At the PET-OMAD-S (machine-learned potential) level, a neutral C-on-S antisite in Zr2CS MAX phase (space group P63/mmc) (32-atom cell, from the pure elements) shows a defect formation enthalpy ΔH$_{f}$ of 3.62 eV. According to PBEsol, a neutral tin vacancy in ZnSnPAs (space group P3m1) (cell size N$_{atoms}$ = 36) (remark: doubtful: the moment doesn't fit the electron count, so bands are partly filled on this k-mesh) has a net μ$_{spin}$ per cell of 0.976 μB and a largest atomic spin magnetic moment of 0.228 μB. According to TPSS, CaTi2O4 (space group Cmcm) (remark: doubtful: it includes the strain energy of another functional's geometry) has a ΔH$_{f}$ of -3.03 eV per atom. At the LDA level, silicon-site aluminum (site 3 of 3) in MoSi$_{3}$C$_{4}$ (space group P3m1) (site fraction 1/12) (remark: doubtful: the average over energy may be far from the value at the Fermi level itself, and can even change the other way) shows a D(E) averaged from about 0.4 eV below to about 0.4 eV above E$_{F}$ of 0.289 states/eV per atom. At the PBE level, a (111)-oriented L12 Fe$_{3}$Pt surface (4.2 Å thick layer) shows a magnetic moment of 2.27 Bohr magnetons per atom. At the PBE level, a (10$\bar{1}$0)-oriented NaSrP surface (space group P$\bar{6}$2m) (20.0 Å thick layer) shows an ionization potential of 2.69 eV. At the HSE06 level, an isolated sheet of orthorhombic GeS (space group Pnma) (3-layer) shows an ionization potential of 5.30 eV. As measured, GeS (orthorhombic layered, Pnma) has an ionisation energy of 5.74 eV (XPS). According to PBEsol, a (11$\bar{2}$0)-oriented ordered In$_{0.5}$Ga$_{0.5}$As$_{0.5}$Sb$_{0.5}$ surface (space group R3m) (6.5 Å thick layer) has a conduction band minimum below the vacuum level of 4.73 eV. At the r2SCAN level, a neutral cadmium antisite on the tellurium site in wurtzite CdTe (cell size N$_{atoms}$ = 36) shows an average outward relaxation of the first-neighbor shell around the defect of 0.065 Å and a greatest distance moved by any host atom of 0.392 Å. At the PBEsol level, a thin (101)-oriented layer of AgO (approx. thickness 8 Å, C instead of the outermost O) shows an electron work function of 5.24 eV. According to PBE, a (100)-oriented ordered Zr$_{0.5}$Ti$_{0.5}$Si surface (space group Pmn2$_{1}$) (3.7 Å thick layer) has an electron work function of 4.01 eV. According to LAK, the (111) surface of SnF2 (space group Fm-3m) (16.7 Å film) has an ionization potential of 5.73 eV.